First-principles data

BaPbHf2O6 [P4/mmm] by GGA-PBE (remark: doubtful) → calculated smallest direct gap 3.449 eV
ordered Sc0.5In0.5N [Cm] by GGA-PBEsol → volume 11.9 Å³/atom
Ge2 Sb1 Sc1 Te5 [P3m1] by rev-vdW-DF2 → lattice constant a 4.216 Å, lattice constant c 17.05 Å, density 6.012 g/cm³, mean distance to the nearest neighbour 2.929 Å, shortest distance from Ge to its first shell of neighbours 2.903 Å, longest distance from Ge to its first shell of neighbours 3.102 Å
SnBi2Te4 [Fmmm] by GFN1-xTB (tight binding) → energy relative to the I-4m2 order 16.18 meV/atom
Ca2AlTaO6 [P4/mmm] by MACE-MPA-0 (machine-learned potential) → bulk modulus 180 GPa
Ni1 Pt1 Si1 [F-43m] by GGA-PBEsol → formation energy -0.21 eV/atom
Ag1 Li1 S1 [P4/nmm] by HSE06+D3(BJ) → calculated band gap 2.15 eV
Ga2 In1 N3 [C222_1] by MACE-MPA-0 (machine-learned potential) → volume 13.0 Å³/atom
Mo1 O6 Re1, two-dimensional (2D) nanosheet, on the lattice of WMoO6 by GGA-PBE → mean distance to the nearest neighbour 1.813 Å, height between the outermost atoms 6.345 Å, mean distance from the Re site to its 5 nearest neighbours 1.879 Å
Cr1 Mo1 Nb1 [P3m1] by MACE-MPA-0 (machine-learned potential) → shear modulus (Hill average) 62.27 GPa, Young's modulus (Hill average) 172.2 GPa, elastic constant C11 305.4 GPa, elastic constant C12 206.2 GPa, elastic constant C13 205.9 GPa, elastic constant C33 349.4 GPa
Ag3 Ni1 O3 [P4_2/mnm] by PBE+U → largest spin moment on one atom 0.000 μB
Co4 Fe9 Mn3 [Pmmm], +0.75% uniaxial strain along [001] by GGA-PBEsol → density of states within about 0.4 eV of the Fermi level 0.978 states/eV per atom, spin polarisation near the Fermi level 19.71 %, largest spin moment on one atom 2.491 μB
Hg1 Mn2 Pb1 [P4/mmm] by GGA-PBEsol (remark: not the ground state) → calculated band gap 0.00 eV
Ba2 La1 O6 Ta1 [Pmm2] by mBJ → calculated band gap 4.10 eV
SnZr2CGe2 [I-4m2] by r²SCAN → density of states within about 0.2 eV of the Fermi level 0.386 states/eV per atom
Cr1 O3 Sn1 [R3] by PET-OMat-S (machine-learned potential) (remark: not the ground state; without LO-TO splitting) → highest zone-center phonon 599 cm-1
GST-124 (GeSb2Te4) [R3m] by TPSS (remark: doubtful: it includes the strain energy of another functional's geometry) → formation energy -0.11 eV/atom [lab value: GeSb2Te4 (layered tetradymite-like, R-3m): formation enthalpy -79.14 kJ/mol (298 K, silver-saturated, extrapolated from 455-505 K, EMF of galvanic cells)]
Mg6 S1 Se4 Te1 [P3m1] by LDA → electron effective mass 0.19 m_e
WO3 [P4/nmm], -4.5% biaxial strain in the (110) plane by MACE-MPA-0 (machine-learned potential) (remark: doubtful) → energy relative to the unstrained cell 107.4 meV/atom, mean in-plane stress, positive in tension -31.38 GPa
LiAg2SbI6 [P4/m] by SevenNet-l3i5+D3(BJ) (machine-learned potential) → lowest optical phonon at the zone centre (negative if imaginary) -56.32 cm⁻¹
lanthanum aluminium oxide (LaAlO3) [I4/mcm] by LDA (remark: doubtful: it includes the strain energy of another functional's geometry) → energy relative to the Cmcm structure -109.4 meV/atom
C1 Hf1 N2 Nb2 [P3m1], +4.5% shear strain between [1-100] and [0001] by r²SCAN → density of states within about 0.2 eV of the Fermi level 0.389 states/eV per atom, energy relative to the unstrained cell 15.12 meV/atom, shear stress 9.446 GPa
LuGaAl2O6 [R3] by GGA-PBE → electron effective mass 0.36 m_e
ordered CuGa0.5Al0.5O2 [C2/m], -0.5% biaxial strain in the (001) plane by PBE+D3(BJ) → calculated band gap 1.21 eV [lab value: unstrained CuGa0.5Al0.5O2 (alloy, R-3m): band gap 2.84 eV (optical absorption)]
Ca1 Pb2 Ti2 [P4/nmm] by GGA-PBEsol → volume 25.2 Å³/atom
As1 Ga3 P2 [P3m1] by PBEsol+D3(BJ)-ATM (remark: without LO-TO splitting) → highest zone-center phonon 376 cm-1
NbMnN [I41md], +1% biaxial strain in the (001) plane by PET-OMat-S (machine-learned potential) → volume 12.6 Å³/atom
Nb1 O8 Zr3 [Pmm2] by LDA (remark: doubtful) → density of states within about 0.4 eV of the Fermi level 0.306 states/eV per atom
elemental tin (Sn) [Ia-3] by revPBE → density of states within about 0.2 eV of the Fermi level 0.289 states/eV per atom
B6 Fe21 Gd2 [Fm-3m] by PBE+U → lattice constant a 10.87 Å
Ag1 Se1 Tl1 [Pnma], on the lattice of AgTlTe by r²SCAN → shear modulus (Hill average) 12.37 GPa, Young's modulus (Hill average) 31.77 GPa, Poisson's ratio (Hill average) 0.284, longitudinal speed of sound in a polycrystal 2.323 km/s, transverse speed of sound in a polycrystal 1.276 km/s, elastic Debye temperature 138.7 K
Cu1 Ru1 Ti2 [P4/mmm] by PET-OMat-S (machine-learned potential) → formation energy -0.40 eV/atom